Calculated properties

Task: estimate the r2SCAN+D3(BJ) result for trigonal Te (space group P3<sub>1</sub>21, trigonal).
Answer: average volume per atom 34.2 Å^3/atom
When Te (P3121) is measured, the volume is 33.99 Å³/atom (diffraction).